formula; symmetry; system; method; computed band gap [eV]; measured
Bi1 La1 Te1 (100); Pnma; film thickness 12.0 Å; PBEsol; 0.00; -
Nb1 Ta1 V1 W1; F-43m; -; LDA; 0.00; -
Al5 Co2 Ni2 Ru1 (11-20); Cm; film thickness 6.1 Å; HSE06; 0.00; -
Sn1 Ta1 Ti1; -; (001)-oriented slab, ~7 Å thick, outermost Sn replaced by Al; HSE06; 0.00; -
ordered InP0.25Sb0.75 (11-20); R3m; film thickness 4.5 Å; HSE06; 1.81; -
Au1 Co1 Cu4 Sn6 (100); C2/m; film thickness 6.2 Å; SG4; 0.00; -
Mn1 Ta1; -; (110)-oriented slab, ca. 13 Å thick; HSE06; 0.00; -
ordered Ba0.5Sr0.25Ca0.25 (110); F-43m; film thickness 16.6 Å; PBEsol; 0.00; -
Ca2 Mg1 S2 Te1; Immm; -; HSE06; 2.58; -
barium fluosilicate (110); Fm-3m; film thickness 9.0 Å; rev-vdW-DF2; 4.30; -
Ga2Te5; I4/m; (101) surface, 20.6 Å film; LDA; 0.91; Ga2Te5 (I4/m): smallest direct gap 1.36 eV (film, optical absorption corrected for scattering)
Cs1 O8 Rb1 Se2 Sr1; R3m; -; HSE06; 6.08; -
PdTeSe; P21/m; (010) surface, 5.9 Å film; r2SCAN; 0.00; -
La1 Ni1 Rh1 Si2 (100); I-4m2; film thickness 4.1 Å; r2SCAN; 0.00; -
Bi1 Ge1 Sb1 Se4; Pm; -; LDA; 0.26; -
Ag2CdSiS4; I-42m; -; HSE06; 2.09; Ag2CdSiS4 (Pmn21): band gap 2.56 eV (powder, diffuse reflectance)
Rh5 V1; Amm2; -; GAM; 0.00; -
Cr4 Fe1 Nb5; P4/mmm; -; optB88-vdW; 0.00; -
Ga5 Sb3 Se3; Pmm2; -; HSE06; 0.78; -
In3 Pt1 Sc4 (110); P4/mmm; film thickness 4.6 Å; PBEsol; 0.00; -
I6 Mg2 V1; P-31m; freestanding sheet, 1L; HSE12; 4.60; -
Pb2Sn2S3Se; R-3m; (10-10) surface, 3.6 Å film; PBEsol; 0.26; -
BaPdInSn2; I4mm; (100) surface, 7.3 Å film; HISS; 0.00; -
ZrNb4Mn5; P4/mmm; (101) surface, 6.0 Å film; HSE12s; 0.00; -
Cl1 Cu1 I1 O2 Sr2 (100); I4mm; film thickness 5.9 Å; PBEsol; 0.00; -
Bi1 O12 Sb3 W2; Cm; -; HSE06; 2.38; -
Cu5 Ni1 (10-10); P-3m1; film thickness 8.7 Å; PBEsol; 0.00; -
Ti2Mo3Si3; Ibam; (100) surface, 9.6 Å film; HSE06; 0.00; -
RuCoCu2; P4/mmm; (110) surface, 5.3 Å film; HSE06; 0.00; -
Ag5Cu; P4/mmm; (110) surface, 6.0 Å film; HSE06; 0.00; -
Ca2 Ga2 Sr1 (100); I4/mmm; film thickness 12.1 Å; HSEsol; 0.00; -
Ca1 Ga1 Pt2 Sn1 (100); P4/nmm; film thickness 8.5 Å; HSE06; 0.00; -